## MgP2O6 (magnesium metaphosphate) (C2/m)
r²SCAN results
atomic volume: 11 Å^3/atom

## YHfPt2 intermetallic (P4/mmm)
MACE-MPA-0 (machine-learned potential) results
atomic volume: 20 Å^3/atom

## WSi2 (tungsten disilicide) (Cmcm)
r²SCAN results
atomic volume: 14 Å^3/atom
experimental value: WSi2 (I4/mmm): volume = 13.48 Å³/atom (diffraction)

## Ru3CuAl4 intermetallic (Pmmm)
r²SCAN results
atomic volume: 13 Å^3/atom

## CsCuBr2 (P4/nmm)
r²SCAN results
atomic volume: 32 Å^3/atom

## LiCoSi2O6 (R3)
SOGGA results
atomic volume: 8 Å^3/atom

## CoNi3Ge2 (P4mm), +0.8% biaxial strain in the (001) plane
LAK results
atomic volume: 13 Å^3/atom

## face-centered cubic rhodium
r²SCAN results
atomic volume: 14 Å^3/atom
experimental value: volume = 13.75 Å³/atom (diffraction)

## CdGaAlSe3Te (P1)
HSE06 results
atomic volume: 28 Å^3/atom

## CrCo3S4 (P-43m), -1% biaxial strain in the (001) plane
PET-OMat-S (machine-learned potential) results
atomic volume: 17 Å^3/atom

## Ag7Pb intermetallic (Fm-3m)
r²SCAN results
atomic volume: 19 Å^3/atom

## AlB2-type TaB2 (P6/mmm), +2.4% uniaxial strain along [11-20]
MS2 results
atomic volume: 9 Å^3/atom
experimental value: unstrained TaB2 (P6/mmm): volume = 8.93 Å³/atom (diffraction)

## CoIrPt4Al8 (C2/m), -1.6% biaxial strain in the (010) plane
HSE06 results
atomic volume: 14 Å^3/atom

## WMoCo intermetallic (P3m1)
r²SCAN results
atomic volume: 15 Å^3/atom

## RuIrNi3Al5 intermetallic (P-1), P-1 order with 33% unlike pairs
PBEsol results
atomic volume: 13 Å^3/atom

## CdI2-type silicon disulfide
r²SCAN+D4 results
atomic volume: 18 Å^3/atom
experimental value: SiS2 (I-42d): volume = 21.34 Å³/atom (diffraction)